Calculated properties

At the CHGNet 0.3.0 (machine-learned potential) level, wurtzite aluminum antimonide (+1.6% (0001) biaxial strain) shows a volume of 30.5 Å3/atom. When unstrained AlSb (F-43m) is measured, the volume is 28.86 Å³/atom (diffraction).

At the DFT-PBE level, monoclinic Ag₂Si₂O₅ (P2, no. 3) shows a volume of 15.1 Å3/atom.